| crystal | space group | system | method | calculated band-gap energy [eV] | measured |
|---|---|---|---|---|---|
| La2Ru4GeSb3 | P-4m2 | - | LDA | 0.00 | - |
| Sr3Ca3HfO8 | C2/m | +2% uniaxial strain along [001] | B1WC | 5.23 | - |
| 1T-NbSe2 | - | -1.2% [1-100] uniaxial strain | GFN1-xTB (tight binding) | 0.00 | unstrained NbSe2 (P63/mmc): band gap = 0 eV (a metal, no gap) |
| VMo4S4Se6 | P3m1 | - | r2SCAN+rVV10 | 0.00 | - |
| Cs2AgBr7 | I4/mmm | on the lattice of Rb2AgBr7 | HSE06 | 1.31 | - |
| Pt12AlSi3 | P4/mmm | - | HSE12 | 0.00 | - |
| Hf6Sn2As | P-62m | - | HSEsol | 0.00 | - |
| Sb4S3 | R-3m | -1.5% isotropic strain within the (0001) plane | HSE06+D3(BJ) | 0.00 | - |
| In2AlAs2Sb | P-3m1 | biaxially strained by -1.5% in the (0001) plane, cell otherwise fixed | PBEsol | 0.00 | - |
| UCo5Si3 | P4/mmm | +2.25% biaxial strain in the (001) plane | AM05 | 0.00 | - |
| TaW4Mo4 | I4/mmm | - | HISS | 0.00 | - |
| Ni2GeSi | Pmc21 | +1.6% strain along [100], no Poisson relaxation | optB88-vdW | 0.00 | - |
| Ba2PdTe | R-3m | - | rMS-RPBEl | 1.01 | - |
| Zr3MoC4 | I4/mmm | lattice parameters set to Ti3MoC4 values | HSE06 | 0.00 | - |
| YScSe2O6F2 | Pm | -0.8% isotropic strain within the (010) plane | PBEsol | 3.53 | - |
| RuGe | P63/mmc | NiAs-type starting geometry | HSEsol | 0.00 | RuGe (B20 cubic, P213): band gap = 0.15 eV (ceramic, electrical resistivity) |
| Ba4AgAuO6 | Cmcm | at 20 GPa | PBEsol+D3 | 1.57 | - |
| NaCdI3 | R-3 | -2% biaxial strain in the (0001) plane | vdW-DF2 | 1.73 | - |
| C12H10Cl2HgN2O4 | P-1 | -4.5% biaxial strain in the (001) plane, other dimensions held | r2SCANh | 3.25 | - |
| Au2NiSn | R3m | [1-100]–[0001] shear strain: +5.4% | PBEsol+DMFT | 0.00 | - |
| Mo3Ru3AgAl | Pmm2 | - | HSE06 | 0.00 | - |
| Sc3CoGaAl2SnGe | Ima2 | - | HSE06 | 0.00 | - |
| C15 Laves phase TaV2 | - | - | HLE17 | 0.00 | band gap = 0 eV (C-15, a metal, no gap) |
| Ga7NAs6 | R3m | - | PBEsol | 0.00 | - |